Simulation summary

* Hf4N in Cmmm, on the lattice of Ti4N: MACE-MPA-0 (machine-learned potential) (remark: without LO-TO splitting) highest optical phonon frequency at Γ 693 cm⁻¹
* intermetallic Ag2Zn in I4/mmm: WC theoretical VBM–CBM gap 0.00 eV
* B2S6SnTi in R-3, +1% equibiaxial strain in (0001), other strain components zero: LDA frequency of the lowest Γ-point optical mode (negative values denote imaginary frequencies) 56.39 cm⁻¹
* indium copper oxide In2CuO4 in P4/ncc: HSE06 (remark: not the ground state) volume per atom 12.0 Å3/atom [expt.: In2CuO4 (I4/mmm): volume = 13.51 Å³/atom (diffraction)]
* VCrO2 in R-3m, on the lattice of VMoO2: r2SCAN theoretical VBM–CBM gap 0.00 eV
* BrI2Mg3P in Pm: r2SCAN theoretical density 3.136 g/cm³, mean NN distance 2.578 Å, a-axis length 6.990 Å, unit-cell parameter b 4.327 Å, cell parameter along the c axis 7.661 Å, lattice parameter β (conventional cell) 90.76 °
* rock-salt TiN in Fm-3m, +2% biaxial strain in the (111) plane, other dimensions held: PET-MAD-S 1.6 (machine-learned potential) (remark: without LO-TO splitting) highest optical phonon frequency at Γ 497 cm⁻¹
* Ga2AlAsSb2 in Imm2: TASK direction-averaged hole mass mh (harmonic mean) 0.165 m_0
* ordered Ca2Ta0.5Nb0.5N3 in C2: r2SCAN+rVV10 formation energy from the elements -1.48 eV atom⁻¹
* MnP-type platinum monosilicide, strained +2.25% in shear between [010] and [100]: r2SCAN mean NN distance 2.415 Å, shortest Si–neighbor distance in the first coordination shell 2.415 Å, longest Si–neighbour distance in the first coordination sphere 2.877 Å
* AlCdGaSe2Te2 in C2: PBEsol me* 0.16 m_0
* ScRbO2 in P63/mmc: r2SCAN (remark: without LO-TO splitting) highest optical phonon frequency at Γ 611 cm⁻¹